Simulation summary

Cs2AgBiCl6 double perovskite | HSEsol | formation energy: -1.46 eV/atom
BeSi4O9 [C2] | r2SCAN meta-GGA | formation energy: -2.99 eV/atom
CdIn32Sn8S31 [P1] | HSEsol | formation energy: -0.56 eV/atom
Ba2Y2Sc6In4O3 [I4/mmm, tetragonal] | r2SCAN meta-GGA | formation energy: -1.45 eV/atom
Mg4MnRh6P6 [Im-3m] | r2SCAN meta-GGA | formation energy: -0.79 eV/atom
CrMnB8 (chromium manganese boride) [P2_12_12, orthorhombic] | r2SCAN meta-GGA | formation energy: -0.25 eV/atom
cubic spinel ZnAl2S4 | HSEsol | formation energy: -1.21 eV/atom
EuB2O4 [Pccn, orthorhombic] | r2SCAN meta-GGA | formation energy: -2.87 eV/atom
MgVOsIr [P4mm] | r2SCAN meta-GGA | formation energy: -0.36 eV/atom
TaNbC2 (tantalum niobium carbide) [P-6m2, hexagonal] | r2SCAN meta-GGA | formation energy: -0.55 eV/atom
Rb2In3Re5O20 (rubidium indium rhenium oxide) [C2, monoclinic] | r2SCAN meta-GGA | formation energy: -1.77 eV/atom
Ra2InPaO6 (radium indium protactinium oxide) [P-3m1, trigonal] | r2SCAN meta-GGA | formation energy: -3.03 eV/atom
Ni2BeSi2 (nickel beryllium silicide) [P4/mmm, tetragonal] | r2SCAN meta-GGA | formation energy: -0.37 eV/atom
K2C2O4 [Pbam, orthorhombic] | r²SCAN+rVV10 | formation energy: -1.72 eV/atom; vs expt.: formation enthalpy -1347 kJ/mol (powder, 298.15 K, solution calorimetry)
Na-Ti-W-Bi compound NaTi2W4Bi2 [I4/mmm, tetragonal] | r2SCAN meta-GGA | formation energy: -0.09 eV/atom
La15Cu16GaO48 (lanthanum copper gallium oxide) [Cm, monoclinic] | r²SCAN+U | formation energy: -2.19 eV/atom
tetragonal scheelite BiVO4 | r2SCAN meta-GGA | formation energy: -2.12 eV/atom
Bi4GaGe4O14(AsO4) [P1] | r²SCANh | formation energy: -1.60 eV/atom
LiNi7Mo8O32 (lithium nickel molybdenum oxide) [P2, monoclinic] | r2SCAN meta-GGA | formation energy: -1.85 eV/atom
CsLuAu2Sb2 (cesium lutetium gold antimonide) [P6_3/mmc, hexagonal] | r2SCAN meta-GGA | formation energy: -0.74 eV/atom
Fe-Pd-Cu compound Fe2PdCu [P4mm, tetragonal] | r2SCAN meta-GGA | formation energy: -0.02 eV/atom
LaCuS2 (lanthanum copper sulfide) [P2_1/c, monoclinic] | r2SCAN meta-GGA | formation energy: -1.69 eV/atom
RbYMnTe3 [Cmcm] | r²SCAN+rVV10 | formation energy: -1.31 eV/atom
Sr24Si7O36(SeO4) [P2, monoclinic] | r2SCAN meta-GGA | formation energy: -3.09 eV/atom